Computed values

## LaScS2 (space group R-3m)
r2SCAN meta-GGA results
average volume per atom: 21 Å³/atom

## rhombohedral tungsten monosulfide (WS) (space group R-3m)
r²SCAN+D4 results
average volume per atom: 18 Å³/atom

## monoclinic PtNi<sub>2</sub>Co<sub>3</sub> (space group C2)
r2SCAN meta-GGA results
average volume per atom: 12 Å³/atom

## cubic Cu<sub>16</sub>Mg<sub>6</sub>Si<sub>7</sub> (space group Fm-3m)
DFT (PBEsol) results
average volume per atom: 13 Å³/atom
experiment: volume 13.63 Å³/atom (diffraction)